Computed values

According to PBE, GeWO5 [I4mm, #107] (external pressure of 4.5 GPa) has a V/N of 16 Å³/atom. At the PBE level, Sb3InO4Se2 [Amm2, #38] (external pressure of 8 GPa) shows a V/N of 16 Å³/atom. According to SevenNet-l3i5 (machine-learned potential), zinc-blende ZnS [F-43m, #216] (-0.8% strain applied along the [110] axis) has a V/N of 20 Å³/atom. When unstrained ZnS (F-43m) is measured, the volume is 19.09 Å³/atom (diffraction). According to SevenNet-0 (machine-learned potential), InCuO [Pma2, #28] (external pressure of 4 GPa) has a V/N of 15 Å³/atom. According to LDA, ordered Sc0.5Al0.5N [I4_1/amd, #141] has a V/N of 10 Å³/atom. According to r2SCAN, Sc3YN [Pm-3m, #221] has a V/N of 20 Å³/atom. At the r2SCAN level, SrPtAs [P6_3/mmc, #194] (-2.4% strain applied along the [1-100] axis) shows a V/N of 24 Å³/atom. According to rVV10, PbGe [P63mc] (-0.75% biaxial strain in the (11-20) plane) has a V/N of 34 Å³/atom. According to vdW-DF-C09, ordered ReS1.5Te0.5 [P3m1, #156] has a V/N of 19 Å³/atom. According to r2SCAN, K2SeBr6 [Fm-3m, #225] has a V/N of 32 Å³/atom. Experiment gives it a volume of 30.91 Å³/atom (diffraction). At the SCAN level, VPt3 [Pm-3m, #221] shows a V/N of 14 Å³/atom. In experiments on it, the volume is 14.49 Å³/atom (diffraction). According to rigid-ion Morse (force field), MgZn2O3 [P3m1, #156] (external pressure of 2 GPa) has a V/N of 12 Å³/atom.